DFT results

Q: What does optB88-vdW give for VHfNbS6 [R3]?
A: The magnetic moment is 0.18 μB per atom.

Task: estimate the r2SCAN+rVV10 result for CoCu [Pm-3m, No. 221] (at 10 gigapascals).
Answer: magnetic moment 0.85 μB per atom

Q: What does HSE06 give for AgMnPd₄ [P-1, No. 2] (in the MnPd₄Cu lattice)?
A: The magnetic moment is 0.00 μB per atom.

Q: What does MVS give for EuHCl [P4/nmm] (+1% uniaxial strain along [110], other dimensions held)?
A: The magnetic moment is 2.33 μB per atom.

Task: estimate the HSE06+D3 result for C₆H₁₆CoN₁₀O₈ [P-1, No. 2] (+3.6% (001) biaxial strain).
Answer: magnetic moment 0.07 μB per atom

Task: estimate the WC result for Mn₃Se₂Sn₂ [R-3m, No. 166].
Answer: magnetic moment 0.73 μB per atom

Task: estimate the PBEsol result for Ca₂MgO₆Rh [R-3, No. 148] (-3.6% (0001) biaxial strain, out-of-plane dimension fixed) (remark: not the ground state).
Answer: magnetic moment 0.00 μB per atom

Q: What does MS1 give for CuO₃Si [R-3, No. 148]?
A: The magnetic moment is 0.20 μB per atom.

Task: estimate the HSE06 result for CoGaNi₂ [P4/mmm, No. 123].
Answer: magnetic moment 0.62 μB per atom

Q: What does TM give for BFe₂ [I4/mcm, No. 140]?
A: The magnetic moment is 1.26 μB per atom.
In experiments on it, the saturation moment per atom is 1.28 μB (Al2Cu type, bulk magnetic measurements).

Q: What does r2SCAN+rVV10 give for F₆HgIr [R-3, No. 148]?
A: The magnetic moment is 0.12 μB per atom.

Task: estimate the PBEsol+SOC result for MnCoSn [I4mm].
Answer: magnetic moment 1.52 μB per atom
Measurements on MnCoSn (Ni2In type, P63/mmc) find a saturation moment per atom of 0.7 μB.

Q: What does PBEsol give for Mn3IrRhSe8 [Cm] (at 1 GPa) (remark: not the ground state)?
A: The magnetic moment is 0.83 μB per atom.

Task: estimate the LDA (VWN) result for MnSe [P-3m1, No. 164] (-1% (0001) biaxial strain).
Answer: magnetic moment 0.00 μB per atom

Task: estimate the HSE06 result for AuMn₄Tb [F-43m, No. 216] (remark: not the ground state).
Answer: magnetic moment 3.43 μB per atom

Q: What does LDA (VWN) give for GdSn3 [P4/mmm]?
A: The magnetic moment is 0.00 μB per atom.

Q: What does HSE06 give for CoPd₅ [Amm2, No. 38]?
A: The magnetic moment is 0.64 μB per atom.

Q: What does r2SCAN give for U2CoPtPb [Pmc21] (remark: doubtful)?
A: The magnetic moment is 0.79 μB per atom.

Q: What does MS1 give for Al₂CoO₈Se [Cmmm, No. 65] (in the CoAl₂TeO₈ lattice)?
A: The magnetic moment is 0.08 μB per atom.

Task: estimate the PBEsol result for Ni₃Pt [I4/mmm, No. 139] (ferromagnetic).
Answer: magnetic moment 0.57 μB per atom
Experimentally, Ni0.75Pt0.25 (alloy) has a saturation moment per atom of 0.44 μB.

Task: estimate the r2SCAN result for Fe3Sn2 [R-3m] (+3% uniaxial strain along [0001], other dimensions held).
Answer: magnetic moment 1.42 μB per atom
Experimentally, Fe3Sn2 (R-3m) has a net moment of 1.26 μB/atom (roughly, at 5 K, by magnetometry, on a single crystal).

Q: What does PBEsol give for Co3Mo2Al [P4/mmm] (on the lattice of Ti3Mo2Al)?
A: The magnetic moment is 0.76 μB per atom.

Task: estimate the PBEsol+SOC result for MnTe [F-43m, No. 216] (+0.75% (111) biaxial strain).
Answer: magnetic moment 2.44 μB per atom

Task: estimate the r2SCAN result for CoMnNi₂Pd₂ [P2/m, No. 10] (-1.5% uniaxial strain parallel to [010]).
Answer: magnetic moment 1.29 μB per atom

Task: estimate the LDA result for Fe₄InTi [F-43m, No. 216] (+1.6% (111) biaxial strain) (remark: doubtful).
Answer: magnetic moment 0.93 μB per atom

Task: estimate the WC result for CrRb₃Te₄ [I-43m, No. 217] (-1.5% (001) biaxial strain, out-of-plane dimension fixed).
Answer: magnetic moment 0.13 μB per atom

Task: estimate the TM result for Mn₂SnV [P4/mmm, No. 123] (remark: doubtful).
Answer: magnetic moment 0.71 μB per atom

Task: estimate the r2SCAN result for Fe₅NiPdPt [Amm2, No. 38] (+1% (001) biaxial strain, out-of-plane dimension fixed).
Answer: magnetic moment 2.01 μB per atom

Task: estimate the r2SCAN result for Ga₅ScTi₄ [P4/mmm, No. 123].
Answer: magnetic moment 0.04 μB per atom

Task: estimate the BEEF-vdW result for La2Mn3ZnGe4 [P-4m2].
Answer: magnetic moment 0.74 μB per atom

Q: What does r2SCAN give for CaIrO3-type Fe₂O₃ (-0.8% (001) biaxial strain)?
A: The magnetic moment is 1.98 μB per atom.
Experiment gives unstrained Fe2O3 (maghemite (γ)) a saturation moment per atom of 0.5 μB.

Q: What does LAK give for FeGa [Pm-3m, No. 221] (remark: doubtful: it relaxed to a cell whose proportions differ from the given one's by over 8%)?
A: The magnetic moment is 1.30 μB per atom.